Calculated properties

DFT (PBE) predicts that Mg3NF3 (Pm-3m) has an average volume per atom of 11.1 A^3/atom. When Mg3NF3 (Pm-3m) is measured, the volume is 10.71 Å³/atom (diffraction).
r2SCAN meta-GGA gives Zr5Pt3 (P6_3/mcm, hexagonal) a calculated band gap of 0.00 eV. When it is measured, the band gap is 0 eV (a metal, no gap).
r2SCAN+rVV10 gives PbCdS2 (R-3m) a calculated minimum vertical gap between the valence and conduction bands of 1.50 eV.
r2SCAN+U+rVV10 predicts that MnTi2Cl6 (C2/m, monoclinic) has a net spin moment of 0.00 μB per atom.
HSE06 hybrid DFT gives B2O3 (P-4n2, tetragonal) a net spin moment of 0.00 μB per atom.
r2SCAN+D4 gives C3HS5Cl (P1, triclinic) a net spin moment of 0.00 μB per atom.
r2SCAN meta-GGA predicts that RbBaFe4P4 (P4/mmm, tetragonal) has a net spin moment of 0.00 μB per atom.
G₀W₀@r2SCAN, before the exciton gives SrO (Cm, monoclinic) a calculated fundamental gap from G0W0 without electron–hole interaction of 2.53 eV.